Calculated properties

SiC [P-6m2], neutral Si on the C site (Si_C) (site 1 of 2), periodic cell with 36 atoms / HSE06@PBE / theoretical max. energy gap near E_F 1.562 eV / theoretical energy gap between occupied and unoccupied states 1.562 eV [experiment: undoped SiC (4H polytype, P63mc): band gap 3.26 eV]
wurtzite SiGe (10-10) surface [P6_3mc], 10.1 Å layer with hydrogen surface passivation / PET-MAD-S 1.6 (machine-learned potential) / surface energy γ relative to the bulk crystal and gas-phase H2 0.280 J m-2
MgZnO2 (010) surface [C2/m], 4.6 Å thick / DFT-PBE / surface formation energy 1.83 J m-2
beta-Si3N4 [P63/m], (0001) surface, 5.9 Å film / DFT-r2SCAN / theoretical band gap E_g 2.69 eV [experiment: bulk Si3N4 (amorphous): band gap 5.0 eV (298 K)]
CdZnAs4 [F222], As-site P (P_As), 1-in-16 replacement / HSE06@PBE / theoretical max. energy gap near E_F 1.042 eV / theoretical energy gap between occupied and unoccupied states 1.042 eV
CrHf2CN2 (11-20) surface [P3m1], 9.5 Å thick / DFT-PBEsol / electronic DOS in a window of about ±0.2 eV centered on the Fermi energy 0.295 states/eV per atom / near-E_F spin polarization -8.36 % / maximum local spin moment 1.564 μB
TaNb3N4O4 [Cm] / MACE-MPA-0+D3(BJ) (machine-learned potential) / transverse sound velocity v_t of the polycrystalline aggregate 3.061 km s⁻¹ / θ_D^el 427.8 K
TiAl2 [Cmmm], neutral O interstitial, 36-atom cell / DFT-PBEsol / maximum change in position of a host atom 0.261 Å
Hf3Zr [Imm2] / DFT-PBE / average volume per atom 22.7 Å^3/atom
In3Al2GaN6 [P31m] / PET-OMat-S (machine-learned potential) / formation energy from the elements -0.45 eV atom⁻¹
WC-type NbN [P-6m2], (11-20) surface, 7.3 Å film / PW91 / workfunction 4.10 eV [experiment: NbN (phase not stated): work function 3.92 eV]
CoAuSi2 (100) surface [Pmn2_1], 7.0 Å thick / DFT (LDA) (remark: doubtful: it includes the strain energy of another functional's geometry) / surface formation energy 1.65 J m-2